Simulation summary

Calculations on trigonal thallium zinc vanadium fluoride (Tl<sub>3</sub>Zn<sub>2</sub>VF<sub>9</sub>) (space group P-3m1, No. 164) with r²SCAN+U yield a volume of 14.2 Å³ per atom.
With r²SCAN+rVV10, we obtain for Tl3NdPm2S6 (space group C2/m) a volume of 27.4 Å³ per atom.
With r²SCAN+rVV10, we obtain for triclinic C<sub>15</sub>H<sub>12</sub>Ag<sub>2</sub>N<sub>4</sub>O<sub>6</sub>S (space group P-1, No. 2) a volume of 10.5 Å³ per atom.
With r²SCAN+rVV10, we obtain for C11H19N4O4P (space group P-1) a volume of 8.5 Å³ per atom.
Calculations on LiCaOCl (space group P63mc) with r²SCAN yield a volume of 17.1 Å³ per atom.
With r²SCAN+rVV10, we obtain for monoclinic nickel vanadium selenide (NiV<sub>2</sub>Se<sub>6</sub>) (space group C2/m, No. 12) a volume of 19.8 Å³ per atom.
Calculations on rhombohedral calcium lanthanum yttrium selenide (Ca<sub>4</sub>LaY<sub>3</sub>Se<sub>8</sub>) (space group R-3m, No. 166) with r²SCAN+rVV10 yield a volume of 25.1 Å³ per atom.
Calculations on triclinic C<sub>12</sub>H<sub>15</sub>N<sub>2</sub>O<sub>4</sub>Re (space group P-1, No. 2) with r²SCAN+rVV10 yield a volume of 9.6 Å³ per atom.
With r²SCAN, we obtain for monoclinic cadmium aluminum tantalum oxide (Cd<sub>2</sub>AlTaO<sub>6</sub>) (space group P2<sub>1</sub>/c, No. 14) a volume of 10.9 Å³ per atom.
Calculations on trigonal La<sub>2</sub>Ni<sub>6</sub>Al intermetallic (space group P-3m1, No. 164) with r²SCAN yield a volume of 15.7 Å³ per atom.
With r²SCAN+rVV10, we obtain for orthorhombic potassium gadolinium chloride (K<sub>2</sub>GdCl<sub>5</sub>) (space group Pnma, No. 62) a volume of 26.2 Å³ per atom.
Calculations on orthorhombic rubidium beryllium vanadium selenide (RbBeVSe<sub>3</sub>) (space group Cmcm, No. 63) with r²SCAN yield a volume of 23.8 Å³ per atom.
Calculations on tetragonal BaIn<sub>6</sub>Ga<sub>2</sub> intermetallic (space group P4/mmm, No. 123) with r²SCAN yield a volume of 26.3 Å³ per atom.
Calculations on triclinic C<sub>8</sub>H<sub>20</sub>N<sub>6</sub>NiS<sub>2</sub> (space group P-1, No. 2) with r²SCAN+rVV10 yield a volume of 8.7 Å³ per atom. Measurements on it find a volume of 9.28 Å³/atom (180 K, diffraction).
Calculations on orthorhombic strontium germanide (Sr<sub>5</sub>Ge<sub>4</sub>) (space group Pnma, No. 62) with r²SCAN yield a volume of 31.3 Å³ per atom.
Calculations on tetragonal MgZrPd<sub>2</sub>Ag<sub>2</sub>In<sub>2</sub> (space group P-4m2, No. 115) with r²SCAN yield a volume of 18.2 Å³ per atom.
Calculations on tetragonal Mg<sub>2</sub>WPt<sub>9</sub> intermetallic (space group P4/mmm, No. 123) with r²SCAN yield a volume of 15.2 Å³ per atom.
Calculations on C15H12ClF2N3O3 (space group P-1) with r²SCAN+rVV10 yield a volume of 9.3 Å³ per atom.
Calculations on tetragonal WCo<sub>4</sub>Ni<sub>15</sub> intermetallic (space group P4/mmm, No. 123) with r²SCAN yield a volume of 10.9 Å³ per atom.
Calculations on triclinic magnesium nickel cobalt oxide (MgNi<sub>4</sub>CoO<sub>8</sub>) (space group P-1, No. 2) with r²SCAN+U yield a volume of 10.0 Å³ per atom.
Calculations on Ca3Ga2Al3 (space group P63/mmc) with r²SCAN yield a volume of 22.6 Å³ per atom.
With r²SCAN, we obtain for orthorhombic ZnGaON (space group Pmc2<sub>1</sub>, No. 26) a volume of 11.7 Å³ per atom.
With r²SCAN, we obtain for Ca2Pt2In3Ga (space group Cm) a volume of 21.8 Å³ per atom.
Calculations on orthorhombic Sc<sub>3</sub>Sn<sub>7</sub> intermetallic (space group Cmmm, No. 65) with r²SCAN yield a volume of 23.7 Å³ per atom.
Calculations on SrAu5Sn2 (space group Immm) with r²SCAN yield a volume of 22.8 Å³ per atom.
With r²SCAN+U+rVV10, we obtain for orthorhombic potassium sodium copper chloride (K<sub>2</sub>NaCuCl<sub>5</sub>) (space group Cmc2<sub>1</sub>, No. 36) a volume of 24.5 Å³ per atom.
Calculations on tetragonal Pd<sub>12</sub>In<sub>3</sub>Ga intermetallic (space group P4/mmm, No. 123) with r²SCAN yield a volume of 15.7 Å³ per atom.
With r²SCAN, we obtain for rhombohedral cesium lithium neptunium oxide (Cs<sub>2</sub>LiNp<sub>3</sub>O<sub>12</sub>) (space group R-3m, No. 166) a volume of 17.4 Å³ per atom.
With r²SCAN+rVV10, we obtain for monoclinic CsTiPo<sub>2</sub> (space group C2/c, No. 15) a volume of 42.7 Å³ per atom.
With r²SCAN, we obtain for orthorhombic Sc<sub>6</sub>Ni<sub>5</sub>Ir intermetallic (space group Cmmm, No. 65) a volume of 15.8 Å³ per atom.
Calculations on YRhGa (space group Pnma) with r²SCAN yield a volume of 19.0 Å³ per atom.
With r²SCAN, we obtain for Li2HoSbS4 (space group P2/m) a volume of 20.3 Å³ per atom.